Ca3Ga2O6 in P21/c / DFT (r2SCAN) / bulk modulus 86 GPa
CaFe2O4-type BaLa2O4 / hybrid DFT (HSE06) / theoretical smallest valence-to-conduction band separation at the same k-point 4.62 eV
Li3UO4 in I4/mmm, gap: HSE06, wavelength: 589, thickness: 500 / r2SCAN with independent particles and HSE06's gap / optical absorption coefficient α at 589 nm 0.00 per μm / theoretical maximum solar cell efficiency for a film 500 nm thick 0.0 % / IPA optical dielectric constant 3.63 / Abbe number (νd) 45.5
Zr10Si3Sb3 in P-62m / DFT (r2SCAN) / volume per atom 20.9 A^3/atom
W2O3I4 in C2/m / r2SCAN+D4 / theoretical energy gap of a single layer in vacuum 0.00 eV
Mo3S4 in R-3, (10-11) surface, sites: 1 / RPA, on RPBE's structures / RPA adsorption energy of H 0.13 eV / CO adsorption energy (RPA) -1.05 eV / adsorption energy difference (H minus CO) in the random phase approximation 1.19 eV
Y2Ge2O7 in P2_1/c / r2SCAN+rVV10 / net magnetization 0.00 μ_B/atom
CuIn3Sb2Te2 in Cm / r2SCAN+rVV10 / enthalpy of formation -0.24 eV/atom
Fe7Al12(100) slab in P-1 / DFT (r2SCAN) / electron work function 4.17 eV
double perovskite Ba2NiMoO6 in Fm-3m / r2SCAN+U+rVV10 / theoretical density 6.72 g/cm3 / E_hull (compound itself excluded from the hull) -34 meV/atom
Sr2CeMnO6 in P21/c / DFT (r2SCAN) / enthalpy of formation -3.01 eV/atom
Sc5Te2 in Cmcm / r2SCAN+rVV10 / modulus of rigidity 34 GPa / elastic modulus 89 GPa
La2Co3 in Cmce / DFT (r2SCAN) / volume per atom 20.0 A^3/atom; vs observed: volume 19.59 Å³/atom (diffraction)
Ac2TlIn in Fm-3m / DFT (r2SCAN) / volume per atom 34.9 A^3/atom
CeAl4 in I4/mmm / DFT (r2SCAN) / bulk modulus 79 GPa
Sc12ZrAl3(001) slab in P4/mmm / RPBE (remark: on the Sc side of (001), next to Sc and Zr) / RPBE energy barrier for N2 dissociation from the molecularly adsorbed state 0.52 eV / RPBE energy of N2 fragments coadsorbed on neighboring sites -6.31 eV / DFT-RPBE transition state energy for dissociative chemisorption of N2 -2.719 eV
MgTi4Co5 in P4/mmm, (110) surface, slab: large / DFT (r2SCAN) / meta-GGA (r2SCAN) adsorption energy for *Cl -2.45 eV / *OH adsorption energy ΔE from r2SCAN -2.14 eV / ΔE(Cl*) − ΔE(OH*) computed with r2SCAN -0.315 eV
HoInS2 in R-3m / r2SCAN+rVV10 / enthalpy of formation -1.63 eV/atom
Mn2TiO4 in P4322, element: Mn / PBEsol+U+V / average linear-response Hubbard U 6.52 eV / average intersite interaction V with the ligands from linear-response theory 0.89 eV / d character of the VBM (PBEsol+U+V) 33 %
Ba3In2O6 in I4/mmm / HSE06 with spin-orbit coupling where it matters, at 300 K / conduction-band DOS effective mass from HSE06 0.41 m₀
Co24Pt5 in I-43m / DFT (r2SCAN) / maximum on-site magnetic moment 2.02 Bohr magnetons / magnetization 1.61 T / spin polarization ratio at the Fermi energy (absolute value) 71 % / E(lowest non-FM order) − E(FM) 191 meV per magnetic atom
CuMnGaS3 in C222_1 / r2SCAN+rVV10 / volume per atom 19.2 A^3/atom
Ni3Ge4(20-1) slab in C2/m, without spin polarization / DFT (r2SCAN) / electron work function 4.50 eV
Co3RuO8 in Immm / r2SCAN, for its lowest face / surface energy γ 1.05 J m⁻² / Φ 6.81 eV
AlAsO4 in Pbcn / DFT (r2SCAN) / enthalpy of formation -2.03 eV/atom; vs observed: AlAsO4 (P3121): formation enthalpy -1431.1 kJ/mol (298.15 K)
Mg31NbC48 in Cm / r2SCANh / volume per atom 10.8 A^3/atom
Ag2BeSiTe4 in I-4 / DFT (r2SCAN) / enthalpy of formation -0.20 eV/atom
GaSbO4(010) slab in Cmmm / HSE06, as a correction to r2SCAN+rVV10 / E_vac − E_VBM (HSE06) 9.06 eV / EA (HSE06, most stable surface) 6.01 eV
1T-TiTe2 / r2SCAN+rVV10 / theoretical density 6.11 g/cm3 / cohesive energy 4.11 eV/atom / electronic density of states at the Fermi level N(EF) 0.42 per eV per atom; vs observed: density 6.24 g/cm³, cohesive energy 3.84 eV per atom (heats of formation)
Cs7CaPd4I24 in Cm / HSEsol / volume per atom 39.6 A^3/atom
CaIrAl4Si2 in P4/mmm / DFT (r2SCAN) / bulk modulus 102 GPa
Mg2Ag5Sn in Pbam / DFT (r2SCAN) / theoretical density 7.97 g/cm3 / E_hull (compound itself excluded from the hull) 25 meV/atom / cohesive energy 2.73 eV/atom / electronic density of states at the Fermi level N(EF) 0.28 per eV per atom